Experimentally, unstrained TiH2 (Fm-3m) has a volume of 7.25 Å³/atom (diffraction). At the PET-MAD-S 1.6 (machine-learned potential) level, fluorite-type titanium hydride (ε_[110] = -1%, uniaxial) shows a volume of 7 Å³ per atom.
At the r2SCAN meta-GGA level, CdZn2Se2Te (space group P3m1, trigonal) shows a mean electron effective mass of 0.10 electron masses.